{"compound": "Ti2HfCN2", "space_group": "#156", "system": "-1.2% (0001) biaxial strain", "method": "PET-OMat-S (machine-learned potential)", "volume [Å³ per atom]": 10.4}
{"compound": "8H-ZnS", "system": "at a pressure of 4 GPa", "method": "PBEsol", "volume [Å³ per atom]": 18.4, "lab value": "ZnS (8-layer polytype, P63mc) at ambient pressure: volume 19.71 Å³/atom (diffraction)"}
{"compound": "TaVS5", "space_group": "#107", "system": "at a pressure of 1 GPa", "method": "SevenNet-l3i5 (machine-learned potential)", "volume [Å³ per atom]": 31.2}
{"compound": "ordered Y3Sc0.5In0.5N4", "space_group": "#10", "system": "+1% (001) biaxial strain", "method": "PBE", "volume [Å³ per atom]": 14.3}